formula & space group & system & theory & remark & result & expt. \\
\hline
Cs9TaAs8I6 & P4 & - & DD-r2SCANH with spin-orbit coupling & - & DD-r²SCANH E$_{g}$(min. direct) − E$_{g}$(fundamental) 0.03 eV & - \\
monoclinic niobium(IV) telluride & No. 12 & - & r2SCAN+rVV10 & - & magnetic moment 0.00 μ_B/atom & - \\
LiCaFeN$_{2}$ & No. 156 & - & r2SCAN meta-GGA & - & spin-spiral stabilization energy relative to the most stable collinear configuration 22.4 meV per magnetic atom; spin rotation per unit length along the spiral propagation direction 774 ° per nm; pitch length of the magnetic spiral 5 Å; deviation from collinearity of the nearest mutually rotated spins in the spin spiral 60 degrees & - \\
TiNb$_{3}$Te$_{6}$ & No. 182 & - & r2SCAN meta-GGA & - & density ρ 7.08 g/cm³; decomposition energy ΔE$_{d}$ (compound minus competing phases) 10 meV per atom; crystal binding energy relative to isolated atoms 4.39 eV per atom; DOS at the Fermi level 0.46 per eV per atom & - \\
ordered Hg$_{0.4}$Zn$_{0.6}$O & No. 4 & - & r2SCAN+rVV10 & - & formation energy from the elements -1.16 eV per atom & - \\
MoNSeO$_{7}$ & No. 2 & - & r2SCAN+rVV10 & - & mean atomic volume 13.7 Å^3/atom & - \\
cubic K$_{2}$LiAlH$_{6}$ & - & - & HSE06 hybrid DFT & - & calculated E$_{g}$^dir 4.03 eV & - \\
InOsO$_{4}$ & No. 109 & - & r2SCAN meta-GGA & - & magnetic moment 0.00 μ_B/atom & - \\
La$_{2}$Y$_{2}$MnFe$_{3}$O$_{12}$ & No. 14 & - & r2SCAN meta-GGA & - & modulus of rigidity (G) 67 GPa; elastic modulus 177 GPa & - \\
NaNbO3 & C2/c & - & r2SCAN meta-GGA & - & mean atomic volume 14.2 Å^3/atom & NaNbO3 (Pbcm): volume 11.88 Å³/atom (diffraction) \\
AcAuSn & No. 216 & - & HSE06 hybrid DFT & - & calculated energy band gap 0.00 eV & - \\
ScRuN & No. 51 & - & r2SCAN meta-GGA & - & magnetic moment 0.00 μ_B/atom & - \\
Fe3NS2 & Imm2 & - & r2SCAN meta-GGA & - & formation energy from the elements -0.36 eV per atom & - \\
Zr$_{2}$SbON$_{3}$ & No. 164 & - & r2SCAN meta-GGA & - & magnetic moment 0.00 μ_B/atom & - \\
Ni3PdSb3 & P21/m & - & r2SCAN+rVV10 & - & formation energy from the elements -0.20 eV per atom & - \\
Sr$_{2}$WO$_{4}$S & No. 15 & - & r2SCAN meta-GGA & - & formation energy from the elements -2.72 eV per atom & - \\
Nb4Fe4BeAl15 & P-4m2 & - & r2SCAN meta-GGA & - & density ρ 4.81 g/cm³; decomposition energy ΔE$_{d}$ (compound minus competing phases) 38 meV per atom; crystal binding energy relative to isolated atoms 4.61 eV per atom; DOS at the Fermi level 0.18 per eV per atom & - \\
Ba$_{2}$Ru$_{2}$ZnSb$_{4}$ & No. 2 & - & r2SCAN meta-GGA & - & formation energy from the elements -0.61 eV per atom & - \\
Sr$_{2}$FeAuS$_{4}$ & No. 25 & - & r2SCAN meta-GGA & - & formation energy from the elements -1.39 eV per atom & - \\
Lu$_{2}$MnO$_{3}$(CN$_{2}$) & No. 187 & (11-22) facet & r2SCAN+rVV10 & - & surface energy 1.37 J m-2 & - \\
Sc$_{3}$RhB$_{2}$ & No. 47 & - & r2SCAN meta-GGA & - & density ρ 4.88 g/cm³; decomposition energy ΔE$_{d}$ (compound minus competing phases) 48 meV per atom; crystal binding energy relative to isolated atoms 5.76 eV per atom; DOS at the Fermi level 0.44 per eV per atom & - \\
Hg$_{3}$P$_{2}$I$_{2}$ (11-20) & No. 166 & - & r2SCAN+rVV10 & perhaps lowered by a distortion & surface energy 0.37 J m-2 & - \\
CuGa$_{2}$VN$_{4}$ & No. 17 & - & r2SCAN meta-GGA & - & magnetic moment 0.00 μ_B/atom & - \\
KLaRe2O6 & Pmn21 & - & HSE06 hybrid DFT & - & formation energy from the elements -2.03 eV per atom & - \\
ZrCoRh$_{2}$ & No. 63 & - & r2SCAN meta-GGA & - & modulus of rigidity (G) 51 GPa; elastic modulus 141 GPa & - \\
Fe$_{3}$Rh$_{4}$ (40-1) & No. 12 & - & r2SCAN meta-GGA & - & surface energy 2.14 J m-2 & - \\
CaMnZnP$_{2}$ & No. 11 & - & r2SCAN meta-GGA & - & spin-spiral stabilization energy relative to the most stable collinear configuration 4.9 meV per magnetic atom; pitch length of the magnetic spiral 20 Å; deviation from collinearity of the nearest mutually rotated spins in the spin spiral 36 degrees; spin rotation per unit length along the spiral propagation direction 176 ° per nm & - \\
Ba5Zr2P3 & Pc & - & r2SCAN meta-GGA & - & density ρ 3.91 g/cm³; decomposition energy ΔE$_{d}$ (compound minus competing phases) 65 meV per atom; crystal binding energy relative to isolated atoms 4.09 eV per atom; DOS at the Fermi level 0.37 per eV per atom & - \\
AgAlF$_{5}$ (110) & No. 15 & - & r2SCAN meta-GGA & perhaps lowered by a distortion & surface energy 0.55 J m-2 & - \\
CuCoO$_{2}$ delafossite & - & - & HSE06 hybrid DFT & - & mean atomic volume 9.8 Å^3/atom & volume 10.05 Å³/atom (diffraction) \\
LuMgFe$_{4}$Si$_{4}$ & No. 123 & - & r2SCAN meta-GGA & - & largest atom-resolved magnetic moment 2.34 μ_B; volume magnetization μ$_{0M}$ 0.71 T; unsigned degree of spin polarisation at E$_{F}$ 37 %; ferromagnetic stabilization energy relative to the lowest competing magnetic order 11 meV per magnetic atom & - \\
LaV$_{3}$O$_{6}$ & No. 77 & - & r2SCAN+U & the magnetic order is undecided & largest atom-resolved magnetic moment 1.59 μ_B; volume magnetization μ$_{0M}$ 0.00 T; ferromagnetic stabilization energy relative to the lowest competing magnetic order 0.0 meV per magnetic atom & - \\